Simulation summary

Task: estimate the GGA-PBEsol result for TaCo3 [I4/mmm].
Answer: volume 11.6 Å³/atom
As measured, TaCo3 (Pm-3m) has a volume of 12.36 Å³/atom (diffraction).

Task: estimate the LDA result for Pb4S3Se [R-3m].
Answer: calculated widest DOS gap near the Fermi level E_F 0.267 eV and calculated HOMO-LUMO energy gap ΔE_HL 0.267 eV